Calculated properties

## WCo₂Cu [P3m1]
PBEsol results
V/N: 12 Å3/atom

## HfGeO4 [I41md]
MACE-MPA-0 (machine-learned potential) results
V/N: 11 Å3/atom
expt.: HfGeO4 (I41/a): volume 10.34 Å³/atom (diffraction)

## alpha-quartz BeF2 [P3121]
PET-OMat-S (machine-learned potential) results
V/N: 12 Å3/atom
expt.: volume 11.21 Å³/atom (100 K, diffraction)

## Au₂CuSn₃ [P3̄m1]
PBEsol results
V/N: 21 Å3/atom

## Fe2PtNi [Pmmm]
PET-OMat-S (machine-learned potential) results
V/N: 12 Å3/atom

## Sc₄Co₄Ge₅Si₂ [I4/mmm]
PBE results
V/N: 15 Å3/atom

## Nd₂BiO₂ [I4/mmm], +2% (001) biaxial strain
SevenNet-l3i5 (machine-learned potential) results
V/N: 23 Å3/atom

## NbMnCoAl [F-43m]
SevenNet-l3i5 (machine-learned potential) results
V/N: 13 Å3/atom

## CaMgAsCl [Pmm2]
PBE results
V/N: 25 Å3/atom

## CaCu5-type lanthanum pentanickel [P6/mmm]
PET-OMat-S (machine-learned potential) results
V/N: 14 Å3/atom
expt.: volume 14.46 Å³/atom (diffraction)

## ScGaAl2N4 [Pm], +1.5% biaxial strain in the (010) plane
r2SCAN results
V/N: 12 Å3/atom

## barium plumbate [Imma], initial structure: Imma
vdW-DF results
V/N: 18 Å3/atom
expt.: volume 15.44 Å³/atom (diffraction)

## rutile-type nickel difluoride
PBEsol results
V/N: 11 Å3/atom
expt.: volume 11.11 Å³/atom (diffraction)

## diantimony pentoxide [P2₁/c]
r2SCAN results
V/N: 11 Å3/atom
expt.: Sb2O5 (C2/c): volume 11.37 Å³/atom (diffraction)

## NbWCo4 [F-43m], -2.25% uniaxial strain along [110]
PBEsol results
V/N: 12 Å3/atom

## Ti₂N₂O [Cmc2₁], [100] axis strained uniaxially by -3%
PET-OMat-S (machine-learned potential) results
V/N: 17 Å3/atom